First-principles data

MACE-MPA-0 (machine-learned potential) gives GdCu5 (P6/mmm) (+1% biaxial strain in the (0001) plane) a mean atomic volume of 15.6 Å³/atom. Measurements on unstrained GdCu5 (P6/mmm) find a volume of 14.96 Å³/atom (diffraction).
WC gives a 2D sheet of ZnCd2Cl6 (+1.2% biaxial strain in its plane) (remark: without LO-TO splitting) a highest-frequency Γ mode without LO–TO splitting of 256 cm-1.
MACE-MPA-0 (machine-learned potential) gives cubic ZrCdO3 a polycrystalline shear modulus in the Voigt-Reuss-Hill approximation of 45.05 GPa, a Young's modulus E in the Hill approximation of 123.4 GPa, a C11 of 288.2 GPa, a C12 of 93.45 GPa, a C44 of 25.31 GPa and a Poisson's ratio (Voigt–Reuss–Hill average) of 0.370.
PBE+U gives ReFe6Ba4O16 (C2, #5) a mean atomic volume of 19.7 Å³/atom.
rev-vdW-DF2 gives VMo3Te8 (P-6m2, #187) (+3% biaxial strain in the (0001) plane) a unit cell dimension a of 3.652 Å, a lattice constant c of 27.30 Å, a density of 7.161 g/cc, a mean nearest-neighbour (NN) spacing of 2.745 Å, a shortest Mo nearest-neighbour distance of 2.754 Å and a longest Mo bond length in the first coordination shell of 2.755 Å.
GGA-PBEsol predicts that GeCSi6 (Cm, #8) (-3.6% biaxial strain in the (100) plane) has a mean atomic volume of 17.1 Å³/atom.
PET-MAD-S 1.6 (machine-learned potential) predicts that HgCuNaTe2 (P-4m2, #115) has a formation enthalpy of -0.26 eV atom⁻¹.
GGA-PBE gives In2PSb (R3m, #160) a mean density of states in a window of roughly ±0.2 eV centred on E_F of 0.049 states/eV per atom.